Computed values

At the r2SCAN level, Ni12La2P5 (P21/m, No. 11) shows a formation energy of -0.71 eV/atom. In the lab, WO3 (P21/c) shows a formation enthalpy of -842.9 kJ/mol. At the HSE06 level, tungsten(VI) oxide (Cc, No. 9) shows a formation energy of -2.10 eV/atom. At the r2SCAN+rVV10 level, Al(SCN)Cl2 (Pmc21) shows a formation energy of -0.90 eV/atom. According to r2SCAN, Na2HfH6 (P-62m) has a formation energy of -0.44 eV/atom. At the r2SCAN level, NiBeSi (Pnma) (no spin) shows a formation energy of -0.29 eV/atom. According to r2SCAN, Nd3B2N4 (Immm, No. 71) has a formation energy of -1.50 eV/atom. At the r2SCAN level, CaZnS4C4N4 (C2, No. 5) shows a formation energy of -0.20 eV/atom. At the r2SCAN+rVV10 level, Cr2S2IBr (Pmm2) shows a formation energy of -0.96 eV/atom. When YH3 (hexagonal, P-3c1) is measured, the formation enthalpy is -265.7 kJ/mol (298 K). According to r2SCAN, yttrium trihydride (Pm-3n, No. 223) has a formation energy of -0.65 eV/atom. At the r2SCAN+rVV10 level, Y3SbTeSe2 (P4/mmm, No. 123) shows a formation energy of -1.69 eV/atom. When CsCN (Pm-3m) is measured, the formation enthalpy is -27 kcal/mol (298 K). At the r2SCAN+rVV10 level, CsCN (R3m) shows a formation energy of -0.42 eV/atom. At the HSE06 level, ZnThAsN (P4/nmm, No. 129) shows a formation energy of -1.26 eV/atom. At the r2SCAN level, Zr2CBi (P63/mmc, No. 194) shows a formation energy of -0.76 eV/atom. According to HSE06, MgSbAsO6 (P312, No. 149) has a formation energy of -1.67 eV/atom. At the r2SCAN level, MoZrGe (I4/mmm, No. 139) shows a formation energy of -0.61 eV/atom. According to r2SCAN, AgPd2Ra2 (Immm, No. 71) has a formation energy of -0.40 eV/atom. At the r2SCAN level, AuGa9 (R32) shows a formation energy of 0.11 eV/atom. According to r2SCAN+D4, Y2CI2 (R-3m, No. 166) has a formation energy of -1.20 eV/atom. At the r2SCAN level, TiGeO4 (Pmmm) shows a formation energy of -2.55 eV/atom. At the r2SCAN level, BaBi2S4 (Pnma) shows a formation energy of -1.05 eV/atom. At the rev-vdW-DF2 level, NbHS2 (R3m, No. 160) shows a formation energy of -0.93 eV/atom. At the r2SCAN+rVV10 level, NbPSe (Immm, No. 71) shows a formation energy of -0.86 eV/atom. At the r2SCAN level, Ca4Sb3 (I-43d) shows a formation energy of -1.18 eV/atom. At the r2SCAN level, Ni6NbSc (Pmm2, No. 25) shows a formation energy of -0.31 eV/atom.